formula	symmetry	case	theory	atomic volume [Å³ per atom]	measured
rhombohedral Zn$_{6}$Se$_{5}$Te	#146	-	Stillinger-Weber (force field)	23.8	-
PbSi9	I-4m2	-	GFN1-xTB (tight binding)	23.7	-
monoclinic Al$_{2}$InScN$_{4}$	#10	-	PBEsol	10.1	-
MnCoPt2	Pmmm	-3.6% uniaxial strain along [100]	PBEsol	13.1	-
B8 AlP	-	-	PBEsol	15.9	-
MoP	P-6m2	-	PBE+rVV10L	14.4	volume 14.35 Å³/atom (diffraction)
monoclinic AlSbP$_{2}$Cl$_{2}$	#10	-	PBEsol	22.0	-
trigonal Ga$_{3}$P$_{2}$As	#156	-	GFN1-xTB (tight binding)	23.0	-
rhombohedral Zn$_{2}$SnPb$_{2}$S$_{5}$	#160	-	LDA	20.8	-
WMoCSi	Pmm2	+1% biaxial strain in the (100) plane	LDA	12.6	-
tetragonal AlGa$_{4}$P$_{5}$	#82	-	PET-MAD-S 1.6+D3(BJ) (machine-learned potential)	20.0	-
rhombohedral ZrTaSi$_{2}$	#166	under biaxial strain of +1% in the (0001) plane	MACE-MPA-0 (machine-learned potential)	18.1	-
orthorhombic TiHfSi$_{4}$	#22	+1% uniaxial strain parallel to [001]	PBE	15.4	-
hexagonal NbTa$_{2}$HfN$_{4}$	#187	under biaxial strain of +1.2% in the (0001) plane	PBEsol	10.8	-
monoclinic In$_{3}$GaO$_{6}$	#8	under biaxial strain of +1.6% in the (001) plane	PBE	13.6	-
1T-TaSe2	P-3m1	-	rev-vdW-DF2	21.8	TaSe2 (P63/mmc): volume 21.58 Å³/atom (diffraction)